DFT results

Crystal & Symmetry & System & expt. & Method & Result \\
\hline
Mn2FeC6N6 & P-31m, trigonal & S interstitial defect & - & r2SCAN & interstitial sulfur binding energy -1.61 eV; volume change on inserting one S atom 14.0 Å3; net cell magnetic moment change ΔM for one added S atom 0.00 μ_B \\
D019 GaTi3 & - & - & volume 16.54 Å³/atom (diffraction) & r2SCAN & mean atomic volume 16 A^3/atom \\
rock-salt HoTe & Fm-3m & (100) surface & - & r2SCAN & work function 3.2 eV \\
PbNi5Sc12 & Immm, orthorhombic & - & - & r2SCAN & formation energy -0.4 eV per atom \\
monoclinic Nb2SrO6 & - & - & density 5.174 g/cm³ (from XRD lattice parameters) & r2SCAN & ρ 5.14 g cm⁻³; formation energy with respect to competing phases -32 meV atom⁻¹; atomisation energy per atom 6.65 eV per atom \\
Li3ZnCO7P & P21, monoclinic & - & - & DD-RSH-CAM with spin-orbit coupling & calculated DD-RSH-CAM Eg(min. direct) − Eg(fundamental) 0.34 eV \\
Ga2Mg5La & Amm2, orthorhombic & - & - & r2SCAN+rVV10 & net spin moment 0.0 μ_B/atom \\
2H-TaSe2 & P63/mmc, hexagonal & - & - & r2SCAN+rVV10 & formation energy -0.9 eV per atom \\